Computed values

manganese(II) pyrophosphate (C2/m), started as C2
functional: PBEsol
remark: not the ground state; doubtful: it includes the strain energy of another functional's geometry
energy of formation: -2.03 eV/atom

Mg2HfZrO6 (P4/mmm)
functional: WC
calculated smallest direct gap: 1.174 eV

Sn3GeO8 (Immm)
functional: r2SCAN
calculated smallest direct gap: 1.308 eV

AgSbBr4 (P3m1)
functional: LDA
hole mass (harmonic mean over directions): 1.153 m_e

beta-tin silicon (I41/amd)
functional: PBEsol
lattice constant a: 4.773 Å
lattice constant c: 2.650 Å
density: 3.089 g/cm³
mean distance to the nearest neighbour: 2.477 Å
shortest distance from Si to another atom: 2.477 Å
measured: Si (Fd-3m): density = 2.35 g/cm³ (298 K)

CsCuO2 (Cmcm), +0.75% biaxial strain in the (001) plane
functional: TPSS
remark: doubtful
hole mass (harmonic mean over directions): 3.837 m_e

MgTe (P63mc), +2% uniaxial strain along [11-20]
functional: PBEsol
static permittivity: 8.0
measured: unstrained MgTe (β, wurtzite, P63mc): static permittivity = 6.1

CoNiGeSi (Pmm2), -1.2% biaxial strain in the (010) plane
functional: PBEsol
lattice constant a: 2.933 Å
lattice constant b: 3.398 Å
lattice constant c: 4.696 Å
density: 7.747 g/cm³
mean distance to the nearest neighbour: 2.324 Å
shortest distance from Ni to its first shell of neighbours: 2.347 Å

CdZn2S3 (I-4m2), +2% biaxial strain in the (001) plane
functional: Stillinger-Weber (force field)
energy relative to the unstrained cell: 6.553 meV/atom
mean in-plane stress, positive in tension: 2.428 GPa

SrHfFe2Ga10 (Pmmm)
functional: PBE
energy of formation: -0.22 eV/atom

arsenic(III) iodide (R-3)
functional: r2SCAN+D3(BJ)
remark: doubtful
mean distance to the nearest neighbour: 2.669 Å

GaAl2NP2 (P3m1)
functional: PET-MAD-S 1.6 (machine-learned potential)
lowest optical phonon at the zone centre (negative if imaginary): 92.85 cm⁻¹

Pt (Fm-3m), +1.2% biaxial strain in the (111) plane
functional: PBE+SOC
density of states at the Fermi level: 1.562 states/eV per atom
mean Fermi velocity: 3.951 10⁵ m/s

Rh2Co3Cu3Al8 (Pmm2)
functional: PET-OMat-S (machine-learned potential)
shear modulus (Hill average): 75.28 GPa
Young's modulus (Hill average): 193.5 GPa
Poisson's ratio (Hill average): 0.285
longitudinal speed of sound in a polycrystal: 6.238 km/s
transverse speed of sound in a polycrystal: 3.419 km/s
elastic Debye temperature: 486.2 K

hexagonal Gd2O3 (P-3m1)
functional: r2SCAN
energy of formation: -3.69 eV/atom
measured: Gd2O3 (Ia-3): formation enthalpy = -1819.6 kJ/mol (298.15 K)

Fe3AlSi (Pm-3m)
functional: PBEsol
net moment: 0.97 μB/atom

ReSTe, 2D slab
functional: PBEsol
density of states within about 0.2 eV of the Fermi level: 0.745 states/eV per atom

lanthanum lutetium oxide (P3m1), +1% biaxial strain in the (0001) plane
functional: PBE
calculated band gap: 3.58 eV
measured: unstrained LaLuO3 (perovskite, Pnma): optical gap = 5.6 eV

Ca2CoAg (P4/mmm), +2% biaxial strain in the (001) plane
functional: PBEsol
strain normal to the (001) plane: -2.500 %

YB6 (Pm-3m)
functional: LDA
energy of formation: -0.41 eV/atom

MnFePt2 (I-4m2), -1.5% uniaxial strain along [001]
functional: LDA (VWN)
density of states within about 0.2 eV of the Fermi level: 0.828 states/eV per atom
mean Fermi velocity: 2.793 10⁵ m/s
spin polarisation near the Fermi level: 56.65 %
largest spin moment on one atom: 3.343 μB

anatase-type stannic oxide
functional: SevenNet-0 (machine-learned potential)
volume: 14.2 Å³/atom
measured: SnO2 (P42/mnm): volume = 11.91 Å³/atom (diffraction)

TaGeC2 (P3m1)
functional: PET-OMat-S (machine-learned potential)
energy of formation: 0.23 eV/atom

Ta2Ir (I4/mcm)
functional: PBE
energy of formation: -0.42 eV/atom